Q: What does PET-MAD-S 1.6+D3(BJ) (machine-learned potential) give for tetragonal NbP (I41md, No. 109) (+1% (001) biaxial strain)?
A: The volume is 16 Å³ per atom.

Q: What does PBE+D3(BJ) give for trigonal TiS2 (P-3m1, No. 164) (+0.5% (0001) biaxial strain)?
A: The lowest optical phonon at the zone centre (negative if imaginary) is 160.5 cm⁻¹.

Task: estimate the GGA-PBE result for rhombohedral HfAl2BaO6 (R32, No. 155).
Answer: mean electron effective mass 0.55 electron masses

Q: What does GGA-PBEsol give for Sc2PbSnO6 (R-3)?
A: The calculated band gap is 3.1 eV.

Q: What does GGA-PBEsol give for monoclinic PtIrTi2Si4 (Pm, No. 6)?
A: The shortest distance from Ir to its first shell of neighbours is 2.397 Å and the longest distance from Ir to its first shell of neighbours is 2.577 Å.

Task: estimate the RPBE result for a 2D form of MoZrS4 (biaxial strain ε∥ = +2%).
Answer: ionization potential 6.1 eV

Task: estimate the GGA-PBEsol result for CuAu-ordered AlGaN2.
Answer: energy relative to the R3m structure -2.82 meV/atom

Task: estimate the GGA-PBEsol result for trigonal AgKBr2 (P-3m1, No. 164) (-0.75% (0001) biaxial strain) (remark: without LO-TO splitting).
Answer: highest zone-center phonon frequency 150 cm⁻¹

Task: estimate the GGA-PBEsol result for orthorhombic AgCo3 (Pmmm, No. 47) (+3% (001) biaxial strain).
Answer: volume 12 Å³ per atom

Q: What does PET-OMat-S (machine-learned potential) give for tetragonal Cu2ThSi2 (I4/mmm, No. 139) (remark: without LO-TO splitting)?
A: The highest zone-center phonon frequency is 388 cm⁻¹.

Q: What does rigid-ion Morse (force field) give for cuprite Cu2O (+1.2% (001) biaxial strain) (remark: without LO-TO splitting)?
A: The highest zone-center phonon frequency is 717 cm⁻¹.
In experiments on unstrained Cu2O (cuprite, Pn-3m), the highest zone-centre phonon is 605 cm⁻¹ (single crystal, infrared reflectance with Kramers-Kronig transformation).

Q: What does HSE06 hybrid DFT give for a 2D form of MoSe2?
A: The calculated smallest direct gap is 2.064 eV.